First-principles data

CSiO4 in No. 164 was studied in DFT (r2SCAN), where its ρ equals 2.110 g/cm3, its average nearest-neighbor distance ⟨dNN⟩ equals 1.453 Å, its a equals 4.859 Å, its unit-cell edge length c equals 8.013 Å and its average C-site bond length (4 nearest neighbors) equals 1.433 Å.
Within DFT-LDA, LiCrS2 in No. 164 is found to have a ρ of 3.473 g/cm3, an average nearest-neighbor distance ⟨dNN⟩ of 2.408 Å, an a of 3.420 Å, a unit-cell edge length c of 5.810 Å and an average Cr-site bond length (6 nearest neighbors) of 2.362 Å. Experimentally, LiCrS2 (P-3m1) has a density of 3.26 g/cm³ (ordered NiAs type, X-ray density, X-ray diffraction) and a = 3.464, c = 6.037 Å.
NbMo3N4 in No. 10 was studied in DFT (r2SCAN), where its ρ equals 8.888 g/cm3, its average nearest-neighbor distance ⟨dNN⟩ equals 2.181 Å, its a equals 4.962 Å, its b equals 2.879 Å, its unit-cell edge length c equals 5.712 Å and its ∠(a, c) of the conventional cell equals 90.11 °.
Within r2SCAN+rVV10, Sn2CS2 in I4/mmm is found to have a ρ of 5.767 g/cm3, an average nearest-neighbor distance ⟨dNN⟩ of 2.396 Å, an a of 4.780 Å, a unit-cell edge length c of 7.902 Å and an average Sn-site bond length (2 nearest neighbors) of 2.390 Å.
Ga (elemental gallium) in No. 220 (uniaxially strained by +3% along [110]) was studied in DFT (PBE), where its ρ equals 6.061 g/cm3, its average nearest-neighbor distance ⟨dNN⟩ equals 2.833 Å, its shortest Ga–neighbor distance in the first coordination shell equals 2.833 Å, its distance from Ga to its farthest first-shell neighbor equals 2.909 Å and its ⟨ε⊥⟩ equals -1.014 %. Experimentally, unstrained Ga (Cmce) has a density of 5.9037 g/cm³ (302.9 K, solid at the melting point).
W2V2Ge3Si5 in No. 6 was studied in DFT (r2SCAN), where its ρ equals 8.384 g/cm3, its average nearest-neighbor distance ⟨dNN⟩ equals 2.563 Å, its a equals 4.566 Å, its b equals 4.548 Å, its unit-cell edge length c equals 7.895 Å and its ∠(a, c) of the conventional cell equals 90.25 °.
Within DFT (PBEsol), SrNbO3 in No. 127 is found to have a ρ of 5.889 g/cm3, an average nearest-neighbor distance ⟨dNN⟩ of 2.145 Å, an a of 5.652 Å, a unit-cell edge length c of 4.034 Å and an average Nb-site bond length (6 nearest neighbors) of 2.016 Å.
ordered ZrS0.5Se1.5 in No. 156 was studied in rev-vdW-DF2, where its ρ equals 5.114 g/cm3, its average nearest-neighbor distance ⟨dNN⟩ equals 2.653 Å, its a equals 3.738 Å, its unit-cell edge length c equals 12.12 Å and its average Zr-site bond length (6 nearest neighbors) equals 2.664 Å.
Within DFT (PBE), HfTi2Cr2N5 in No. 160 is found to have a ρ of 7.669 g/cm3, an average nearest-neighbor distance ⟨dNN⟩ of 2.115 Å, an a of 3.061 Å, a unit-cell edge length c of 35.89 Å and an average Hf-site bond length (6 nearest neighbors) of 2.204 Å.
Within DFT (PBE), Hf3SnO8 in I-42m is found to have a ρ of 9.377 g/cm3, an average nearest-neighbor distance ⟨dNN⟩ of 2.046 Å, an a of 5.109 Å, a unit-cell edge length c of 10.62 Å and an average Sn-site bond length (4 nearest neighbors) of 1.997 Å.
Within DFT (PBE), orthorhombic lanthanum vanadium trioxide (antiferromagnetic order between adjacent (001) planes) is found to have a ρ of 6.501 g/cm3 and an average nearest-neighbor distance ⟨dNN⟩ of 2.087 Å.
In2Si2O7 in C2/m was studied in DFT (PBEsol), where its ρ equals 4.981 g/cm3, its average nearest-neighbor distance ⟨dNN⟩ equals 1.724 Å, its a equals 6.634 Å, its b equals 8.659 Å, its unit-cell edge length c equals 4.731 Å and its ∠(a, c) of the conventional cell equals 102.6 °. In the lab, it shows a density of 5112 kg/m³ and a = 6.626, b = 8.604, c = 4.707 Å (single crystal, 300 K, single-crystal X-ray diffraction, on the paper's own axes).
Y2Ge2Te5 in No. 156 (ordered P3m1 structure with 43% unlike-atom pairs) was studied in rVV10, where its ρ equals 5.440 g/cm3 and its average nearest-neighbor distance ⟨dNN⟩ equals 2.987 Å.
Within DFT (PBEsol), cubic PbZrO3 in Pm-3m is found to have a ρ of 8.089 g/cm3, an average nearest-neighbor distance ⟨dNN⟩ of 2.243 Å, an a of 4.143 Å and an average Pb-site bond length (12 nearest neighbors) of 2.930 Å. Measurements on PbZrO3 (Pm-3m) find a density of 7.9826 g/cm³ (cubic perovskite, 520 K, X-ray density from lattice constant) and a = 4.16 Å (cubic perovskite, paraelectric, 523 K).
Within rev-vdW-DF2, NbMo3Se2Te6 in No. 8 is found to have a ρ of 7.372 g/cm3, an average nearest-neighbor distance ⟨dNN⟩ of 2.650 Å, an a of 28.11 Å, a b of 3.511 Å, a unit-cell edge length c of 6.081 Å and a ∠(a, c) of the conventional cell of 101.7 °.
Within DFT (PBEsol), BaSrTi2O6 (BST 50/50) in No. 123 is found to have a ρ of 5.681 g/cm3, an average nearest-neighbor distance ⟨dNN⟩ of 2.119 Å, an a of 3.935 Å, a unit-cell edge length c of 7.866 Å and an average Ti-site bond length (6 nearest neighbors) of 1.967 Å.
Within rVV10, MgGeO2 in No. 129 is found to have a ρ of 3.839 g/cm3, an average nearest-neighbor distance ⟨dNN⟩ of 2.019 Å, an a of 3.844 Å, a unit-cell edge length c of 7.549 Å and an average Mg-site bond length (4 nearest neighbors) of 1.973 Å.
hexagonal GaTe in P63/mmc was studied in PBE+D3(BJ), where its ρ equals 5.476 g/cm3, its average nearest-neighbor distance ⟨dNN⟩ equals 2.563 Å, its a equals 4.073 Å, its unit-cell edge length c equals 16.66 Å and its average Te-site bond length (3 nearest neighbors) equals 2.679 Å. As measured, it has a = 4.06, c = 16.96 Å (GaS type). As measured, GaTe (monoclinic, C2/m) has a density of 5.44 g/cm³.
CoTi2 in No. 225 was studied in DFT (PBEsol), where its ρ equals 5.499 g/cm3, its average nearest-neighbor distance ⟨dNN⟩ equals 2.475 Å, its a equals 5.717 Å and its average Ti-site bond length (4 nearest neighbors) equals 2.475 Å.
SrCaZrTiO6 in P-42c was studied in DFT-LDA, where its ρ equals 5.017 g/cm3, its average nearest-neighbor distance ⟨dNN⟩ equals 2.064 Å, its a equals 5.464 Å and its unit-cell edge length c equals 8.046 Å.
KH2N in P42/ncm was studied in PBE+D3(BJ), where its ρ equals 1.833 g/cm3, its average nearest-neighbor distance ⟨dNN⟩ equals 1.481 Å, its a equals 4.956 Å, its unit-cell edge length c equals 8.134 Å and its average K-site bond length (8 nearest neighbors) equals 2.829 Å. When KH2N (P21/m) is measured, the density is 1.64 g/cm³ (298 K).
Within DFT-LDA, GaSb (gallium(III) antimonide) (uniaxially strained by -0.8% along [001]) is found to have a ρ of 5.742 g/cm3, an average nearest-neighbor distance ⟨dNN⟩ of 2.620 Å, a shortest Ga–neighbor distance in the first coordination shell of 2.620 Å, a distance from Ga to its farthest first-shell neighbor of 2.620 Å and a ⟨ε⊥⟩ of 0.261 %. As measured, unstrained GaSb (F-43m) has a density of 5.6 g/cm³ (solid at its melting point).
L12 NbCo3 (-2% (001) biaxial strain) was studied in DFT (PBE), where its ρ equals 9.567 g/cm3, its average nearest-neighbor distance ⟨dNN⟩ equals 2.515 Å, its shortest Co–neighbor distance in the first coordination shell equals 2.515 Å, its distance from Co to its farthest first-shell neighbor equals 2.566 Å and its (001) out-of-plane strain equals 1.936 %.
ordered In0.25Ga0.75N in No. 38 was studied in DFT (PBEsol), where its ρ equals 6.380 g/cm3, its average nearest-neighbor distance ⟨dNN⟩ equals 1.968 Å, its a equals 3.261 Å, its b equals 6.543 Å, its unit-cell edge length c equals 9.270 Å and its average N-site bond length (4 nearest neighbors) equals 2.004 Å.
Within DFT (PBEsol), Mg2HgSTe2 in No. 156 is found to have a ρ of 4.942 g/cm3, an average nearest-neighbor distance ⟨dNN⟩ of 2.656 Å, an a of 4.389 Å, a unit-cell edge length c of 10.80 Å and an average Mg-site bond length (4 nearest neighbors) of 2.694 Å.
Within DFT (PBEsol), Cs2WBr3I3 in R3m is found to have a ρ of 5.385 g/cm3, an average nearest-neighbor distance ⟨dNN⟩ of 2.887 Å, an a of 7.796 Å, a unit-cell edge length c of 18.81 Å and an average W-site bond length (6 nearest neighbors) of 2.624 Å.
NbSi2CGe2 in P3m1 was studied in DFT (PBE), where its ρ equals 5.342 g/cm3, its average nearest-neighbor distance ⟨dNN⟩ equals 2.210 Å, its a equals 3.112 Å, its unit-cell edge length c equals 11.35 Å and its average Nb-site bond length (4 nearest neighbors) equals 2.681 Å.
W2SeTe3 in P-3m1 was studied in rev-vdW-DF2, where its ρ equals 9.494 g/cm3, its average nearest-neighbor distance ⟨dNN⟩ equals 2.677 Å, its a equals 3.476 Å and its unit-cell edge length c equals 27.74 Å.
Ag in Fm-3m was studied in DFT (r2SCAN), where its ρ equals 10.36 g/cm3, its average nearest-neighbor distance ⟨dNN⟩ equals 2.903 Å, its a equals 4.105 Å and its average Ag-site bond length (12 nearest neighbors) equals 2.903 Å. Measurements on Ag (Fm-3m) find a density of 10.5 g/cm³ (bulk) and a = 4.086 Å (fcc, 298 K).
Within PBE+D3(BJ), CdZnAsCl in No. 160 is found to have a ρ of 4.447 g/cm3, an average nearest-neighbor distance ⟨dNN⟩ of 2.485 Å, an a of 4.383 Å, a unit-cell edge length c of 19.41 Å and an average Cl-site bond length (3 nearest neighbors) of 2.689 Å.
LiO (dilithium peroxide) in No. 189 was studied in DFT (PBE), where its ρ equals 2.278 g/cm3, its average nearest-neighbor distance ⟨dNN⟩ equals 1.781 Å, its a equals 5.384 Å, its unit-cell edge length c equals 3.996 Å and its average Li-site bond length (6 nearest neighbors) equals 2.070 Å. When LiO (P63/mmc) is measured, the density is 2.3 g/cm³.
Within DFT (PBEsol), PbZnTe2 in No. 166 is found to have a ρ of 7.931 g/cm3, an average nearest-neighbor distance ⟨dNN⟩ of 2.952 Å, an a of 4.236 Å, a unit-cell edge length c of 21.33 Å and an average Zn-site bond length (6 nearest neighbors) of 2.872 Å.